r2SCAN+rVV10 predicts that copper(II) selenide in P4/nmm has a lattice parameter a of 3.742 Å, a c-axis lattice parameter of 5.382 Å, a volumetric mass density of 6.279 g/cc and an average distance from each atom to its closest neighbor of 2.413 Å. Experiment gives CuSe (klockmannite, P63/mmc) a density of 6.122 g/cm³ (298 K, X-ray density).

PBE+D3(BJ) gives zirconium tetrachloride in P2/c a lattice parameter a of 6.300 Å, a b of 7.372 Å, a c-axis lattice parameter of 6.195 Å, a volumetric mass density of 2.841 g/cc, an average distance from each atom to its closest neighbor of 2.392 Å and a lattice angle β of the conventional cell of 108.8 deg. As measured, it has a = 6.361, b = 7.407, c = 6.256 Å (X-ray diffraction, on the paper's own axes) and a density of 2.8 g/cm³ (monoclinic).

DFT (PBEsol) gives C5Mo2W3 in Cm (+0.75% biaxial strain in the (100) plane) a lattice parameter a of 7.527 Å, a b of 2.921 Å, a c-axis lattice parameter of 9.914 Å, a volumetric mass density of 12.86 g/cc, an average distance from each atom to its closest neighbor of 2.182 Å and a distance from molybdenum to the closest atom in its first coordination shell of 2.184 Å.

DFT (PBEsol) gives As2BaCoFe in I-4m2 (+2% biaxial strain in the (001) plane) a lattice parameter a of 3.941 Å, a c-axis lattice parameter of 12.42 Å, a volumetric mass density of 6.919 g/cc, an average distance from each atom to its closest neighbor of 2.525 Å, a distance from barium to the closest atom in its first coordination shell of 3.368 Å and a maximum distance from Ba to its first-shell neighbors of 3.941 Å.

r2SCAN+D3(BJ) predicts that Mo2SSe7W2 in Pm (+3% biaxial strain in the (001) plane) has a lattice parameter a of 5.856 Å, a b of 3.382 Å, a c-axis lattice parameter of 12.82 Å, a volumetric mass density of 7.486 g/cc, an average distance from each atom to its closest neighbor of 2.518 Å and a distance from sulfur to the closest atom in its first coordination shell of 2.429 Å.

DFT (PBEsol) predicts that L12 GeNi3 in Pm-3m (at 4 GPa) has a lattice parameter a of 3.505 Å, a volumetric mass density of 9.590 g/cc, an average distance from each atom to its closest neighbor of 2.479 Å, a distance from nickel to the closest atom in its first coordination shell of 2.479 Å, a maximum distance from Ni to its first-shell neighbors of 2.479 Å and a volume change of -1.747 %. Experiment gives GeNi3 (ordered Cu3Au type, Pm-3m) at ambient pressure a = 3.57 Å.

DFT (PBE) predicts that Bi2GeSe2Te2 in I-4m2 (at 8 GPa) has a lattice parameter a of 5.793 Å, a c-axis lattice parameter of 11.55 Å, a volumetric mass density of 7.744 g/cc, an average distance from each atom to its closest neighbor of 2.844 Å, a distance from selenium to the closest atom in its first coordination shell of 2.897 Å and a maximum distance from Se to its first-shell neighbors of 2.942 Å.

DFT (PBE) gives wurtzite CdS in P63mc (at 3 GPa) a lattice parameter a of 4.127 Å, a c-axis lattice parameter of 6.719 Å, a volumetric mass density of 4.842 g/cc, an average distance from each atom to its closest neighbor of 2.523 Å, a distance from cadmium to the closest atom in its first coordination shell of 2.523 Å and a maximum distance from Cd to its first-shell neighbors of 2.529 Å. When CdS (hexagonal, P63mc) at ambient pressure is measured, a = 4.14, c = 6.71 Å. When CdS (wurtzite, P63mc) at ambient pressure is measured, the density is 4.83 g/cm³.

DFT (PBEsol) predicts that AgLiO6Ta2 in R32 has a lattice parameter a of 5.349 Å, a c-axis lattice parameter of 13.79 Å, a volumetric mass density of 8.350 g/cc and an average distance from each atom to its closest neighbor of 2.026 Å.

DFT (PBE) gives Au3Bi2PtSn2 in P3m1 (at 1 GPa) a lattice parameter a of 4.444 Å, a c-axis lattice parameter of 11.35 Å, a volumetric mass density of 12.33 g/cc, an average distance from each atom to its closest neighbor of 2.833 Å, a distance from bismuth to the closest atom in its first coordination shell of 2.879 Å and a maximum distance from Bi to its first-shell neighbors of 3.004 Å.

DFT (PBEsol) predicts that Cs2Cu2Cl3Br3 in Cm (+1.6% uniaxial strain along [010]) has a lattice parameter a of 12.53 Å, a b of 7.329 Å, a c-axis lattice parameter of 6.170 Å, a volumetric mass density of 4.334 g/cc, an average distance from each atom to its closest neighbor of 2.599 Å and a distance from chlorine to the closest atom in its first coordination shell of 2.271 Å.

DFT (PBEsol) gives MgZn7O8 in Cm (+1% uniaxial strain along [100]) a lattice parameter a of 21.80 Å, a b of 3.236 Å, a c-axis lattice parameter of 5.594 Å, a volumetric mass density of 5.322 g/cc, an average distance from each atom to its closest neighbor of 1.973 Å and a distance from magnesium to the closest atom in its first coordination shell of 1.961 Å.

DFT (PBEsol) gives HfO6Sr2Ti in Amm2 a lattice parameter a of 7.920 Å, a b of 5.695 Å, a c-axis lattice parameter of 5.738 Å, a volumetric mass density of 6.385 g/cc, an average distance from each atom to its closest neighbor of 2.072 Å and a distance from strontium to the closest atom in its first coordination shell of 2.645 Å.

PBE+D3(BJ) gives silicon disulfide in P21/c (+0.5% biaxial strain in the (100) plane) a lattice parameter a of 6.152 Å, a b of 7.749 Å, a c-axis lattice parameter of 5.854 Å, a volumetric mass density of 2.263 g/cc, an average distance from each atom to its closest neighbor of 2.139 Å and a distance from sulfur to the closest atom in its first coordination shell of 2.137 Å. Experimentally, unstrained SiS2 (Ibam) has a density of 2020 kg/m³ (298 K).

DFT (PBEsol) predicts that C4Ti5W3 in R3m (+0.5% biaxial strain in the (0001) plane) has a lattice parameter a of 3.029 Å, a c-axis lattice parameter of 57.29 Å, a volumetric mass density of 9.181 g/cc, an average distance from each atom to its closest neighbor of 2.096 Å, a distance from titanium to the closest atom in its first coordination shell of 2.071 Å and a maximum distance from Ti to its first-shell neighbors of 2.107 Å.

DFT (PBEsol) gives BiMgO5V in P21/c (+1.6% biaxial strain in the (001) plane) a lattice parameter a of 5.399 Å, a b of 11.73 Å, a c-axis lattice parameter of 7.792 Å, a volumetric mass density of 5.351 g/cc, an average distance from each atom to its closest neighbor of 1.855 Å and a distance from vanadium to the closest atom in its first coordination shell of 1.690 Å. As measured, BiMgO5V (P21/c) has a = 5.305 Å (single crystal, single-crystal X-ray diffraction, on the paper's own axes). As measured, unstrained BiMgO5V (P21/c) has a density of 5.455 g/cm³ (powder, calculated from X-ray cell, X-ray diffraction).

PBE+U gives MgGd4Co in F-43m a lattice parameter a of 13.78 Å.

DFT (PBE) gives Co6Ge2Ho2Zn9 in R-3m a lattice parameter a of 8.770 Å and a c-axis lattice parameter of 12.68 Å.

DFT-LDA predicts that CdLu2S4 thiospinel has a lattice parameter a of 10.87 Å, a volumetric mass density of 6.117 g/cc and an average distance from each atom to its closest neighbor of 2.537 Å. As measured, it has a = 11 Å (spinel) and a density of 5.85 g/cm³ (spinel).

DFT (r2SCAN) gives C3Ge5Si8 in Pm (at 4 GPa) a lattice parameter a of 5.910 Å, a b of 3.617 Å, a c-axis lattice parameter of 12.42 Å, a volumetric mass density of 3.901 g/cc, an average distance from each atom to its closest neighbor of 2.094 Å and a distance from carbon to the closest atom in its first coordination shell of 1.889 Å.

DFT (PBEsol) predicts that Al7Ga in Cmmm (-2% uniaxial strain along [010]) (remark: doubtful: the k-mesh, or the interpolation on it, may be too coarse) has a lattice parameter a of 8.177 Å, a c-axis lattice parameter of 2.855 Å, an average distance from each atom to its closest neighbor of 2.776 Å, a distance from aluminum to the closest atom in its first coordination shell of 2.772 Å, a maximum distance from Al to its first-shell neighbors of 2.878 Å and an avg. transverse strain ε_T of 0.641 %.

DFT (PBEsol) gives C2Ti3 MXene in P63/mmc (at 4 GPa) a lattice parameter a of 3.019 Å, a c-axis lattice parameter of 14.82 Å, a volumetric mass density of 4.758 g/cc, an average distance from each atom to its closest neighbor of 2.065 Å, a distance from carbon to the closest atom in its first coordination shell of 2.041 Å and a maximum distance from C to its first-shell neighbors of 2.160 Å.

DFT (PBE) gives Cu2NiZn in P4/mmm (at 12 GPa) a lattice parameter a of 3.522 Å, a c-axis lattice parameter of 3.622 Å, a volumetric mass density of 9.283 g/cc, an average distance from each atom to its closest neighbor of 2.490 Å, a distance from nickel to the closest atom in its first coordination shell of 2.490 Å and a maximum distance from Ni to its first-shell neighbors of 2.526 Å. Measurements on Cu2NiZn (P4/mmm) at ambient pressure find a = 3.635, c = 3.635 Å (diffraction).

DFT (PBE) gives Cr3PtAsP in Pmc21 a lattice parameter a of 3.445 Å, a b of 7.949 Å and a c-axis lattice parameter of 6.289 Å.

DFT (PBEsol) gives LaNaO6Sn2 in I-42m (-2% biaxial strain in the (110) plane) a lattice parameter a of 5.592 Å, a c-axis lattice parameter of 8.038 Å, a volumetric mass density of 6.549 g/cc, an average distance from each atom to its closest neighbor of 2.116 Å, a distance from sodium to the closest atom in its first coordination shell of 2.511 Å and a maximum distance from Na to its first-shell neighbors of 2.796 Å.

rev-vdW-DF2 predicts that C3Si2Ta in Imm2 (+2% biaxial strain in the (001) plane) has a lattice parameter a of 2.842 Å, a b of 3.150 Å, a c-axis lattice parameter of 15.94 Å, a volumetric mass density of 6.360 g/cc, an average distance from each atom to its closest neighbor of 1.838 Å and a distance from carbon to the closest atom in its first coordination shell of 1.663 Å.

DFT (r2SCAN) predicts that HfMg4O8Si in C2/m (at 16 GPa) has a lattice parameter a of 10.01 Å, a b of 5.728 Å, a c-axis lattice parameter of 5.833 Å, a volumetric mass density of 5.242 g/cc, an average distance from each atom to its closest neighbor of 1.856 Å and a distance from silicon to the closest atom in its first coordination shell of 1.767 Å.

DFT (PBEsol) predicts that O8SiSn3 in C2/m has a lattice parameter a of 9.125 Å, a b of 6.181 Å, a c-axis lattice parameter of 4.680 Å, a volumetric mass density of 6.445 g/cc, an average distance from each atom to its closest neighbor of 1.903 Å and a lattice angle β of the conventional cell of 90.09 deg.

DFT (PBEsol) predicts that Ge2HfO8Sn in I-4 (+0.8% uniaxial strain along [001]) has a lattice parameter a of 4.825 Å, a c-axis lattice parameter of 10.67 Å, a volumetric mass density of 7.627 g/cc, an average distance from each atom to its closest neighbor of 1.837 Å, a distance from hafnium to the closest atom in its first coordination shell of 2.094 Å and a maximum distance from Hf to its first-shell neighbors of 2.268 Å.

DFT-LDA predicts that TaV2W3 in Cmmm (-0.75% uniaxial strain along [100]) has a lattice parameter a of 3.078 Å, a b of 4.461 Å, a c-axis lattice parameter of 12.91 Å, a volumetric mass density of 15.63 g/cc, an average distance from each atom to its closest neighbor of 2.604 Å and a distance from vanadium to the closest atom in its first coordination shell of 2.582 Å.

DFT (r2SCAN) gives PSnSr in P4/nmm a lattice parameter a of 4.381 Å, a c-axis lattice parameter of 8.981 Å, a volumetric mass density of 4.573 g/cc and an average distance from each atom to its closest neighbor of 2.660 Å. Measurements on it find a = 4.345, c = 8.942 Å (NbCrN type).

DFT-LDA predicts that Cd3Hg2S2Te3 in Cm (+3% biaxial strain in the (001) plane) has a lattice parameter a of 23.38 Å, a b of 4.487 Å, a c-axis lattice parameter of 5.849 Å, a volumetric mass density of 6.652 g/cc, an average distance from each atom to its closest neighbor of 2.625 Å and a distance from mercury to the closest atom in its first coordination shell of 2.547 Å.